Simulation summary

At the revPBE level, RbOs2O6 (space group Fd-3m, no. 227) shows an a-axis lattice constant of 10.265 angstrom. Measurements on RbOs2O6 (Fd-3m) find a = 10.12 Å (beta-pyrochlore).

According to optB86b-vdW, T′-Nd2CuO4 (space group I4/mmm) (remark: without LO-TO splitting) has a highest optical phonon frequency at Γ of 506 cm-1. Experiment gives it a highest zone-centre phonon of 510 cm⁻¹ (single crystal, 300 K, infrared reflectance).

According to r²SCAN, AlB2-type TiB2 (space group P6/mmm, no. 191) has an energy of cohesion of 6.80 eV per atom. Measurements on it find a cohesive energy of 445 kcal/mol (derived from the formation enthalpy).

At the r²SCAN level, cristobalite-type BPO4 (space group I-4) shows a static ε_r of 4.8.